Calculated properties

With PET-OMAD-S (machine-learned potential), we obtain for ordered GeTe0.25Se0.75 (R3m) a bulk modulus of 37 GPa. As measured, GeTe0.25Se0.75 (alloy, P63mc) has a bulk modulus of 20 GPa (synchrotron powder XRD in a diamond anvil cell).

Calculations on TiMoWSnS8 (P-1) with PET-MAD-S 1.6 (machine-learned potential) yield a bulk modulus of 44 GPa.

With MACE-MPA-0 (machine-learned potential), we obtain for GaIn2P2As (Cm) a bulk modulus of 64 GPa.

Calculations on In6AlBN2P6 (Imm2) with PET-OMAD-S (machine-learned potential) yield a bulk modulus of 85 GPa.

With PET-OMAD-S (machine-learned potential), we obtain for Li2Zn2AsP (P-4m2) a bulk modulus of 62 GPa.

Calculations on Ga7P4Sb3 (R3) with DFT (PBE) yield a bulk modulus of 60 GPa.

With PET-OMat-S+D3(BJ) (machine-learned potential), we obtain for AlIn3N4 (P-43m) a bulk modulus of 142 GPa.

With AM05+U, we obtain for cubic strontium titanate (Pm-3m) a bulk modulus of 177 GPa. Experiment gives it a bulk modulus of 179 GPa.